First-principles data

With rev-vdW-DF2, we obtain for orthorhombic chlorogermane in Cmc2₁, orthorhombic (at 1 GPa) a V/N of 14.5 A^3/atom.
Measurements on C2H6N10O2 (P-1) at ambient pressure find a volume of 8.73 Å³/atom (153 K, diffraction). Calculations on triclinic C₂H₆N₁₀O₂ in P1̄, triclinic (at 1.5 GPa) with r2SCAN+D3(BJ) yield a V/N of 8.2 A^3/atom.
Measurements on C10H12N2 (Cc) find a volume of 8.86 Å³/atom (100 K, diffraction). Calculations on C10H12N2 in Cc with rVV10 yield a V/N of 8.6 A^3/atom.
With r2SCAN+rVV10, we obtain for tetragonal Al₅CoRh₄ in P4/mmm, tetragonal a V/N of 12.8 A^3/atom.
With PET-MAD-S 1.6 (machine-learned potential), we obtain for tetragonal MgCaRb₂Sb₂ in I4mm, tetragonal a V/N of 37.3 A^3/atom.
Calculations on monoclinic Tl₂CaI₄ in C2/m, monoclinic with PET-MAD-S 1.6 (machine-learned potential) yield a V/N of 42.2 A^3/atom.
Calculations on monoclinic SnV₃Ge₅ in C2, monoclinic with r2SCAN meta-GGA yield a V/N of 15.3 A^3/atom.
With SevenNet-0 (machine-learned potential), we obtain for orthorhombic Ni₃Pt₂CoFe₂ in Pmmm, orthorhombic (at 16 GPa) a V/N of 11.3 A^3/atom.
With rev-vdW-DF2, we obtain for MoTaS4 in P-6m2 (-0.5% uniaxial strain along [0001]) a V/N of 18.5 A^3/atom.
With r2SCAN meta-GGA, we obtain for tetragonal PdRu₃Mn₈ in P4/mmm, tetragonal (remark: doubtful: it relaxed to a cell whose proportions differ from the given one's by over 8%) a V/N of 14.0 A^3/atom.
With CHGNet 0.3.0 (machine-learned potential), we obtain for trigonal GeSi₅ in P3̄m1, trigonal (uniaxial strain ε = -2% along [0001]) a V/N of 20.8 A^3/atom.
With rVV10, we obtain for cubic IrFe₄Ti in F4̄3m, cubic (uniaxial strain ε = +2.4% along [001]) a V/N of 12.7 A^3/atom.